Calculated properties

Measurements on Lu (P63/mmc) find a work function of 3.14 eV (thermionic). PBE gives Lu (101̄0) [P6₃/mmc] (t_film = 15.2 Å) a workfunction of 3.47 eV.
In experiments on CdIn2Se4 (I-4), a = 5.81 Å (β, 300 K) and the density is 5.54 g/cm³ (β). PBE gives defect chalcopyrite CdIn₂Se₄ a cell parameter a of 6.004 Å, a lattice parameter c of 11.79 Å, a ρ of 5.138 g/cm³, a mean nearest-neighbor separation of 2.646 Å and an avg. distance from In to its 4 NNs of 2.639 Å.
PET-OMat-S+D3(BJ) (machine-learned potential) predicts that the (010) surface of Cd2HgSTe2 [Imm2] (8.9 Å film) has a specific surface energy of 0.34 J/m^2.
PBE+D3(BJ) predicts that TaWS₄ [Cm] has a formation enthalpy of -1.07 eV/atom.
PET-OMAD-S+D3(BJ) (machine-learned potential) gives In₆P₃Sb₂As [P31m] a bulk elastic modulus of 58 GPa.
SCAN predicts that a sheet of HfSnSe₂S₂ (remark: doubtful: it includes the strain energy of another functional's geometry) has a formation enthalpy of -0.94 eV/atom.
PBE gives neutral Ti on the Al site (next to 8 Al, 3 Nb and 1 Ti) in TiNbAl₆ [C2/m] (cell size N_atoms = 24) a D(E) averaged from about 0.4 eV below to about 0.4 eV above EF of 0.359 states/eV per atom.
PBEsol gives P substituting for O in antiperovskite Ca3PbO [Pm-3m] (1 in 7) a ΔE_sub of 4.97 eV.
PBEsol gives ordered GeS₀.₇₅Se₁.₂₅ [C2] (remark: doubtful) an effective mass of electrons of 1.64 m₀.
PBE gives Mg₂MnB₆ (001) [C2/m] (t_film = 12.4 Å) (remark: doubtful: the result may have an error that comes from the set-up or the analysis) a maximum spin magnetic moment on a single atom of 2.529 μ_B.
HSE06@PBE gives a sheet of W2S3Se [Pm] (1 layer) a calculated Eg of 2.36 eV.
PBE gives Ta₂Nb₂Mo₂C₃ (001) [C2/m] (t_film = 20.9 Å) (remark: doubtful: it includes the strain energy of another functional's geometry) a specific surface energy of 2.35 J/m^2.
WC predicts that TiN (110) (t_film = 8.9 Å) has a D(E) averaged from about 0.2 eV below to about 0.2 eV above EF of 0.366 states/eV per atom.
PBE gives Ni substituting for Ru in Ru2Pt [Immm] (1 in 18) a cell parameter a of 2.721 Å, a b-axis lattice constant of 3.822 Å, a lattice parameter c of 8.254 Å, a doped-site bond distance d_avg, averaged over the 12 nearest neighbours of 2.730 Å and a ΔV/V (per-atom volumes) of -0.601 %.
RPBE gives TiNi₂Al₃ [P3̄m1] a D(E) averaged from about 0.4 eV below to about 0.4 eV above EF of 0.767 states/eV per atom.
Experiment gives Ni (Fm-3m) an ordered moment of 0.6 μB (for Ni, reduced to saturation at 0 K). LDA predicts that hexagonal close-packed Ni has a D(E) averaged from about 0.2 eV below to about 0.2 eV above EF of 2.000 states/eV per atom, a mean Fermi speed of 1.957 10⁵ m/s, a degree of spin polarisation around EF of -82.22 % and a maximum spin magnetic moment on a single atom of 0.636 μ_B.